1. PtRuGeSi [No. 26]: MACE-MPA-0 (machine-learned potential) volume 15.2 Å³ per atom
2. MoNbS3Se [No. 156], -0.75% uniaxial strain along [11-20]: SCAN+rVV10 (remark: doubtful: the cell isn't fully relaxed) volume 19.2 Å³ per atom
3. cesium rubidium potassium iodide CsRb2KI4 [No. 65]: GGA-PBEsol volume 48.8 Å³ per atom
4. cobalt oxide CoO [No. 160]: HISS volume 11.8 Å³ per atom [measured: CoO (Fm-3m): volume = 9.71 Å³/atom (diffraction)]
5. Ni2SnSb [P-6m2], -1.2% biaxial strain in the (0001) plane: AM05 volume 16.4 Å³ per atom
6. ZrCaGeO5 [No. 2]: r2SCAN meta-GGA volume 13.3 Å³ per atom
7. PtPd [P-6m2]: SCAN+rVV10 volume 14.7 Å³ per atom
8. rubidium indium thallium selenide RbIn2TlSe4 [No. 187]: r2SCAN meta-GGA volume 28.0 Å³ per atom
9. NbZr5C6 [P-3m1]: GGA-PBEsol volume 12.4 Å³ per atom
10. lanthanum gallium telluride LaGaTe2 [No. 26]: HISS volume 29.4 Å³ per atom
11. vanadium gold tin carbide V4AuSnC2 [No. 187]: HSE06 hybrid DFT volume 12.6 Å³ per atom
12. Ca3Pt4Zn intermetallic [No. 139]: PET-OMAD-S (machine-learned potential) volume 18.1 Å³ per atom
13. Cd6S4TeSe [No. 8]: r2SCAN+SOC volume 27.4 Å³ per atom
14. Hf3TaP4 [P3m1]: rev-vdW-DF2 volume 17.4 Å³ per atom
15. Mo3Rh [Fm-3m]: DFT-LDA volume 14.8 Å³ per atom
16. Ti2MoGe2Si4 [C222]: optPBE-vdW volume 14.8 Å³ per atom
17. Ga6Sr4O12Te [No. 217]: MACE-MPA-0 (machine-learned potential) volume 20.1 Å³ per atom
18. Cu3AsS4 [No. 31], +0.5% biaxial strain in the (100) plane: r2SCAN meta-GGA volume 18.2 Å³ per atom [measured: unstrained Cu3AsS4 (Pmn21): volume = 18.37 Å³/atom (diffraction)]
19. BSe [No. 166], -0.8% biaxial strain in the (0001) plane: r2SCAN+D4 (remark: doubtful: the cell may not be fully relaxed) volume 16.0 Å³ per atom
20. Ir2CuPt [Fm-3m]: r2SCAN+D3(BJ) volume 13.9 Å³ per atom
21. Au2Ag8InSb [C2/m], at 2.5 GPa: PET-MAD-S 1.6 (machine-learned potential) volume 18.1 Å³ per atom
22. NaLi2BrI2 [I4/mmm], at 2 GPa: MS1 volume 25.2 Å³ per atom
23. Zr4LiZn3 intermetallic [No. 123]: GGA-PBEsol volume 17.9 Å³ per atom
24. barium magnesium selenide BaMgSe2 [No. 160]: DFT-LDA volume 26.2 Å³ per atom